Computed values

formula; space group; system; method; remark; result; observed
arsenic(III) sulfide; C2/m, No. 12; in the unit cell of As2Se3; PBE+D3(BJ); without LO-TO splitting; top optical phonon 344 cm⁻¹; -
BaSrHgP2; P3m1, No. 156; -; PET-OMAD-S (machine-learned potential); -; energy of formation -0.7 eV per atom; -
bcc nickel; -; -; PBEsol; -; net moment 0.5 μB per atom; Ni (bcc, Im-3m): saturation moment per atom 0.52 μB (film under 3.5 nm thick on GaAs(001))
AuAgSb; P4/nmm; -; MACE-MPA-0 (machine-learned potential); without LO-TO splitting; top optical phonon 131 cm⁻¹; -
defect chalcopyrite cadmium gallium telluride; -; +1% isotropic strain within the (100) plane; PW91; -; hole mass (harmonic mean over directions) 0.204 m_e; -
FeRu; R-3m, No. 166; -; PBEsol; "not the ground state; doubtful"; net moment 0.9 μB per atom; -
fluorite-type terbium dihydride; -; -; CHGNet 0.3.0 (machine-learned potential); not the ground state; volume 12 Å³ per atom; volume 12.03 Å³/atom (diffraction)
SnSi2Ge3; Imm2; -1% uniaxial strain along [001]; PBEsol; -; calculated smallest direct gap 0.522 eV; -
norsethite BaMgC2O6; R-3c, No. 167; -; PBE; -; "density 3.689 g/cm³; mean distance to the nearest neighbour 1.525 Å; lattice constant a 5.056 Å; lattice constant c 34.37 Å; shortest distance from Mg to another atom 2.091 Å"; "a = 5.021, c = 33.581 Å (single crystal, 293 K, single-crystal X-ray diffraction); BaMgC2O6 (norsethite, R32): density 3.838 g/cm³ (powder, X-ray density)"
W2MnFe; P4/mmm, No. 123; -; LAK; doubtful: it includes the strain energy of another functional's geometry; energy of formation 0.4 eV per atom; -
Ca2AuN; Fm-3m, No. 225; under an applied pressure of 2.5 GPa; WC; doubtful: the gap is so narrow that the bands may be inverted; mean electron mass 0.14 electron masses; -
ordered Hf0.5Zr0.5Br4; P2, No. 3; in the unit cell of HfZrCl8; PBE; -; hole mass (harmonic mean over directions) 0.733 m_e; -
FePtNi6; P4/mmm; -1.5% biaxial strain in the (001) plane; WC; -; "density of states within about 0.2 eV of the Fermi level 1.224 states/eV per atom; spin polarisation near the Fermi level -60.52 %; largest spin moment on one atom 2.775 μB"; -
cadmium chloride; -; two-dimensional crystal; r2SCAN; -; energy of formation -1.4 eV per atom; -
zincblende germanium carbide; -; -; r2SCAN; -; "mean electronic relative permittivity 7.546; long-wavelength refractive index (mean over directions) 2.747; birefringence (extraordinary less ordinary index) 0.000"; -
NdAuAl4Ge2; R-3m, No. 166; -; PBE; -; "lattice constant a 4.249 Å; lattice constant c 31.98 Å; density 5.921 g/cm³; mean distance to the nearest neighbour 2.656 Å; shortest distance from Nd to its first shell of neighbours 3.071 Å; longest distance from Nd to its first shell of neighbours 3.071 Å"; a = 4.226, c = 31.359 Å (rhombohedral, triangular Nd layers, single crystal, hexagonal setting, X-ray diffraction)